Crystal	Space group	Case	measured	Method	Result
rhombohedral Zr2NBr2	No. 166	-	-	r²SCAN+rVV10	mean atomic volume 20 Å3/atom
orthorhombic PbZn2O4	No. 74	-	-	r²SCAN	mean atomic volume 12 Å3/atom
monoclinic NbSeBr3	No. 13	-	volume = 28.31 Å³/atom (293 K, diffraction)	r²SCAN+D4	mean atomic volume 29 Å3/atom
orthorhombic MnCoB	No. 51	-	-	r²SCAN	E_f -0.4 eV atom⁻¹
tetragonal ScV4C4	No. 87	-	-	GGA-PBEsol	mean atomic volume 10 Å3/atom
monoclinic Na2CrCl4	No. 14	double counting: following, kelvin: 600	-	PBEsol+DMFT at 600 K	relative DMFT spectral weight of the magnetic ions at the poorer gap edge (taken as 0 for no gap or a gap set by a wide band) 76 %; site-averaged persistent magnetic moment μ_Cr in DMFT 4.0 Bohr magnetons
orthorhombic CaMgTe2	No. 33	-	-	HSE	calculated band gap 2.8 eV
tetragonal YbGa	No. 139	-	-	r²SCAN	D_calc 9.09 g/cm^3; crystal binding energy relative to isolated atoms 3.05 eV atom⁻¹; D(EF) 0.825 per eV per atom
trigonal SrI2	No. 164	-	-	vdW-DF3-opt2	total magnetic moment per atom 0.0 μ_B/atom
LuAgF4	P21/m	-	-	HSE	mean atomic volume 13 Å3/atom
tetragonal NaLaW2O8	No. 82	gap: HSE06, wavelength: 589, thickness: 500	-	an independent-particle absorption spectrum (r²SCAN, shifted to HSE06's gap)	constringence 36.5
orthorhombic EuRhSn2	No. 63	-	-	r²SCAN	bulk modulus K 69 GPa